Calculated properties

Compound & Symmetry & Case & Method & Remark & Result & measured \\
\hline
PtCoSe$_2$ & R-3m, #166 & - & PBE & - & electronic density of states near the Fermi level (within about 0.2 eV) 0.827 states/eV per atom; mean magnitude of the group velocity on the Fermi surface 2.821 10⁵ m/s; intraband plasma frequency ω$_p$ (isotropic average) 3.555 eV; basal-plane Drude plasma energy ħω_p 3.769 eV; Drude plasma energy ħω_p along the c axis 3.084 eV; ⟨ρλ⟩ (orientational average) 12.55 10⁻¹⁶ Ω m² & - \\
Mn$_2$AgAl & P4/mmm, #123 & spin-polarized, FM & PBEsol & - & electronic density of states near the Fermi level (within about 0.4 eV) 0.798 states/eV per atom; near-E$_F$ spin polarization -46.18 %; highest spin moment of any atom 2.921 Bohr magnetons & - \\
Na2ZnSnO4 & P-1 & - & LDA & - & heat of formation -1.8 eV atom⁻¹ & - \\
zinc-blende InP & - & biaxially strained by -3% in the (001) plane & PBE+D3(BJ) & without LO-TO splitting & highest-frequency Γ mode without LO–TO splitting 313 1/cm & unstrained InP (zinc blende (B3), F-43m): highest zone-centre phonon = 306.9 cm⁻¹ (confocal micro-Raman) \\
cubic perovskite SrNbO$_3$ & Pm-3m, #221 & - & LDA & without LO-TO splitting & highest-frequency Γ mode without LO–TO splitting 662 1/cm & - \\
HfSnS4 & Cmmm & at 1.5 GPa & PBE & - & electronic density of states near the Fermi level (within about 0.2 eV) 0.070 states/eV per atom & - \\
Cs$_2$GeCl$_6$ & Fm-3m, #225 & biaxially strained by -1.5% in the (001) plane & PBEsol & - & wavenumber of the lowest-lying optical phonon at the Brillouin zone centre (negative if imaginary) 49.65 1/cm; average ε$_∞$ 3.042; mean long-wavelength refractive index 1.744 & unstrained Cs2GeCl6 (I1_1, Fm-3m): refractive index = 1.68 (at 589 nm) \\
wurtzite GaN & - & biaxially strained by +1% in the (0001) plane & GW (G0W0 from PBE) & - & calculated band-gap energy 3.0 eV & unstrained GaN (wurtzite, P63mc): band gap = 3.4 eV (optical) \\
PbSnBr4 & - & sheet & HSE06@PBE & - & calculated band-gap energy 3.0 eV & - \\
Pt$_2$NiCuAl$_5$ & P3m1, #156 & - & revTPSS & - & electronic density of states near the Fermi level (within about 0.2 eV) 0.488 states/eV per atom & - \\
Ti$_3$IrSi$_4$ & Pm, #6 & biaxially strained by -0.5% in the (001) plane & r²SCAN & - & unit-cell parameter a 4.890 Å; b-axis lattice constant 3.740 Å; lattice parameter c 6.262 Å; density 6.500 g cm⁻³; mean NN distance 2.466 Å; shortest bond length from Ir to its first coordination sphere 2.470 Å & - \\
NbWMoSi$_6$ & Fmm2, #42 & - & r²SCAN & - & electronic density of states near the Fermi level (within about 0.2 eV) 0.268 states/eV per atom & - \\